DFT results

r²SCAN+rVV10 gives La3C2N2 (No. 139) a volume of 18.4 Å3/atom.
HSE06 gives Zn25CdOS25 (No. 146) a volume of 19.8 Å3/atom.
r²SCAN predicts that Sr3(BO3)2 (R-3c) has a volume of 13.5 Å3/atom. Experiment gives Sr3(BO3)2 (R-3c) a volume of 13.48 Å³/atom (diffraction).
r²SCAN predicts that AlGa7Be3I16 (No. 1) has a volume of 38.0 Å3/atom.